Q: What does r²SCAN+rVV10, from the Fermi surface give for rhombohedral La<sub>2</sub>TeBr<sub>2</sub> (space group R-3m)?
A: The mean plasma frequency is 3.03 eV.

Task: estimate the r²SCAN+rVV10, from the Fermi surface result for rhombohedral Sb<sub>4</sub>As<sub>3</sub> (space group R-3m).
Answer: mean plasma frequency 2.07 eV

Task: estimate the r²SCAN+rVV10, from the Fermi surface result for rhombohedral Y<sub>3</sub>Pd<sub>2</sub> intermetallic (space group R-3).
Answer: mean plasma frequency 1.90 eV

Q: What does r²SCAN, from the Fermi surface give for SrCaTiNbO6 (space group F-43m)?
A: The mean plasma frequency is 3.62 eV.

Task: estimate the r²SCAN+rVV10, from the Fermi surface result for monoclinic Rb<sub>2</sub>Sb<sub>3</sub>Te<sub>6</sub> (space group C2/m).
Answer: mean plasma frequency 1.95 eV

Q: What does r²SCAN+rVV10, from the Fermi surface give for Ti2Ni-type Mg<sub>2</sub>Pd?
A: The mean plasma frequency is 4.32 eV.

Q: What does r²SCAN, from the Fermi surface give for hexagonal Sc<sub>2</sub>SbTe (space group P6<sub>3</sub>/mmc)?
A: The mean plasma frequency is 3.15 eV.

Q: What does r²SCAN+rVV10, from the Fermi surface give for Hf2PbC (space group P63/mmc)?
A: The mean plasma frequency is 5.36 eV.

Q: What does r²SCAN, from the Fermi surface give for Sc2AsTe (space group R-3m)?
A: The mean plasma frequency is 3.72 eV.

Q: What does r²SCAN+rVV10, from the Fermi surface give for trigonal InSb<sub>4</sub>Te<sub>7</sub> (space group P-3m1)?
A: The mean plasma frequency is 1.44 eV.

Q: What does r²SCAN, from the Fermi surface give for AgCd3 (space group P-6m2)?
A: The mean plasma frequency is 7.75 eV.

Q: What does r²SCAN+rVV10, from the Fermi surface give for Ti2TaCo (space group Fm-3m)?
A: The mean plasma frequency is 4.75 eV.

Q: What does r²SCAN, from the Fermi surface give for Ti2InN (space group P63/mmc)?
A: The mean plasma frequency is 3.33 eV.

Q: What does r²SCAN, from the Fermi surface give for rhombohedral magnesium nickel silicide Mg<sub>2</sub>Ni<sub>3</sub>Si (space group R-3m)?
A: The mean plasma frequency is 3.73 eV.

Task: estimate the r²SCAN, from the Fermi surface result for orthorhombic RuBe<sub>4</sub> intermetallic (space group Cmcm).
Answer: mean plasma frequency 5.73 eV

Task: estimate the r²SCAN, from the Fermi surface result for hexagonal HfZrPt<sub>6</sub> intermetallic (space group P6<sub>3</sub>/mmc).
Answer: mean plasma frequency 2.12 eV

Task: estimate the r²SCAN, from the Fermi surface result for trigonal lanthanum bismuth selenide La<sub>3</sub>Bi<sub>2</sub>Se (space group P-3m1).
Answer: mean plasma frequency 2.79 eV

Q: What does r²SCAN+D4, from the Fermi surface give for tetragonal zirconium silicon telluride (space group P4/nmm)?
A: The mean plasma frequency is 3.50 eV.

Q: What does r²SCAN, from the Fermi surface give for orthorhombic hafnium titanium nitride HfTi<sub>3</sub>N<sub>4</sub> (space group Cmmm)?
A: The mean plasma frequency is 6.80 eV.

Q: What does r²SCAN+rVV10, from the Fermi surface give for Ta2Te3 (space group C2/m)?
A: The mean plasma frequency is 1.68 eV.

Task: estimate the r²SCAN, from the Fermi surface result for CdI2-type rhodium ditelluride.
Answer: mean plasma frequency 5.39 eV

When TaS2 (P63/mmc) is measured, the plasma energy is 2.98 eV (roughly, in the basal plane, from the integrated optical conductivity, on a single crystal).
Q: What does r²SCAN, from the Fermi surface give for hexagonal tantalum(IV) sulfide (space group P6<sub>3</sub>/mmc)?
A: The mean plasma frequency is 2.11 eV.

Task: estimate the r²SCAN, from the Fermi surface result for Sc2Ni3 (space group I4/mmm).
Answer: mean plasma frequency 3.90 eV

Q: What does r²SCAN, from the Fermi surface give for orthorhombic SrPtIn<sub>2</sub> intermetallic (space group Cmcm)?
A: The mean plasma frequency is 4.22 eV.